PET-MAD-S 1.6 (machine-learned potential) run on rock salt LaAs finished: atomic volume = 29.1 A^3/atom [observed: volume 29.09 Å³/atom (diffraction)]
PET-OMAD-S (machine-learned potential) run on Fe2ZrSi2 (I4/mmm, tetragonal) finished: atomic volume = 13.4 A^3/atom
PBEsol run on MoTaCN (P4/mmm, tetragonal) finished: atomic volume = 10.4 A^3/atom
PBE run on alpha-BeO, -0.5% biaxial strain in the (0001) plane finished: atomic volume = 7.0 A^3/atom [observed: unstrained BeO (P63mc): volume 6.90 Å³/atom (diffraction)]